DFT results

formula & symmetry & case & functional & remark & result & measured \\
\hline
SnHgSTe & #160 & - & MACE-MPA-0 (machine-learned potential) & without LO-TO splitting & top zone-centre optical mode 178 cm-1 & - \\
NaLiCu2O2 & Immm & - & HSEsol & - & theoretical direct band gap 2.927 eV & - \\
TmN & Fm-3m & - & PBE & not the ground state & electronic DOS in a window of about ±0.2 eV centered on the Fermi energy 4.918 states/eV per atom; mean magnitude of the group velocity on the Fermi surface 0.606 10⁵ m/s; spin polarization P close to the Fermi level -94.39 %; largest local magnetic moment (spin contribution) 1.713 μB & - \\
Pb₂ZrRuO₆ & #225 & at 8 GPa & MACE-MPA-0 (machine-learned potential) & - & volume 13.1 Å3/atom & - \\
Al₄TeSe₂S & #156 & - & PET-MAD-S 1.6+D3(BJ) (machine-learned potential) & - & lowest zone-centre optic mode frequency (negative when imaginary) 19.75 cm-1 & - \\
Li₂RhGaO₄ & #164 & - & MACE-MPA-0 (machine-learned potential) & - & volume 11.9 Å3/atom & - \\
LiAgAuSn & #216 & - & PBEsol & - & E_form -0.31 eV per atom & - \\
ordered Hf₀.₅Ti₀.₅C & #166 & - & PET-OMAD-S (machine-learned potential) & - & volume 11.1 Å3/atom & - \\
ordered MoS₁.₂₅Se₀.₇₅ & #8 & - & GFN1-xTB (tight binding) & doubtful: it relaxed to a cell whose proportions differ from the given one's by over 8% & theoretical bandgap energy 0.98 eV & - \\
L10 MnPd & - & - & LDA & not the ground state & volume 13.9 Å3/atom & volume = 14.84 Å³/atom (diffraction) \\
HfFeSe & #216 & +2.4% uniaxial strain along [111], other dimensions held & rSCAN & doubtful: it includes the strain energy of another functional's geometry & strain energy Es -0.772 meV atom⁻¹ & - \\
In₂Ga₂Se₃Te & #156 & +1.5% biaxial strain in the (0001) plane & PBE+D3(BJ) & - & unit-cell edge length a 4.025 Å; length of lattice vector c 16.43 Å; ρ 5.286 g cm⁻³; mean distance to the closest neighbouring atom 2.617 Å; smallest first-neighbour distance of tellurium 2.797 Å; longest center-to-vertex distance in the Te coordination polyhedron 2.797 Å & - \\
ordered Ge₀.₂Si₀.₈ & #160 & +3% uniaxial strain along [0001] & GFN1-xTB (tight binding) & - & directionally averaged hole effective mass (harmonic mean) 0.279 m_e; strain energy Es 8.153 meV atom⁻¹; stress along the uniaxial loading direction (positive for tension) 3.853 GPa & - \\
SnGeSi14 & P-42m & - & optB86b-vdW & doubtful: it includes the strain energy of another functional's geometry & E_form 0.05 eV per atom & - \\
CsCl-type RbCl & - & +3% biaxial strain in the (111) plane, other dimensions held & PBE & - & mean distance to the closest neighbouring atom 3.464 Å; smallest first-neighbour distance of chlorine 3.464 Å; longest center-to-vertex distance in the Cl coordination polyhedron 3.557 Å & - \\
GeS & - & sheet & HSE06@PBE & - & theoretical bandgap energy 2.41 eV & - \\
ordered Mg₀.₅Zn₀.₅O & #156 & -3% biaxial strain in the (10-10) plane & vdW-DF-cx & - & theoretical bandgap energy 2.42 eV & Mg0.5Zn0.5O (alloy): band gap = 4.5 eV (film, metastable solid solution) \\
ordered GaSe₀.₅S₀.₅ & - & sheet, +2% biaxial strain in its plane & HSE06@PBE & doubtful & ionization potential 6.31 eV & - \\
ZrSi3Ge4 & P3m1 & - & PBEsol & - & volume 23.0 Å3/atom & - \\
HfGeSi₄N₈ & #6 & +2.4% biaxial strain in the (001) plane & GFN1-xTB (tight binding) & - & strain energy Es 9.731 meV atom⁻¹; half-trace of the in-plane stress tensor (compression negative) 5.060 GPa & - \\
PdNi3 & P4/mmm & -2.4% uniaxial strain along [110] & revPBE & - & net magnetic moment μ 0.59 Bohr magnetons per atom & unstrained Ni0.75Pd0.25 (alloy, Fm-3m): saturation moment per atom = 0.59 μB \\
Li₂NbOsO₆ & #146 & -1.6% biaxial strain in the (0001) plane & PBEsol & - & electronic DOS in a window of about ±0.2 eV centered on the Fermi energy 0.543 states/eV per atom; spin polarization P close to the Fermi level 26.49 %; largest local magnetic moment (spin contribution) 0.629 μB & - \\
Hg₂GeSe₄ & #82 & +1.5% biaxial strain in the (100) plane, other dimensions held & LDA & - & theoretical direct band gap 0.329 eV & unstrained Hg2GeSe4 (I-4): optical gap = 1.17 eV (at an unstated temperature, by diffuse reflectance) \\
Na₂Sb₂TeSe₃ & #6 & -2% biaxial strain in the (001) plane & PBE & - & theoretical direct band gap 1.115 eV & - \\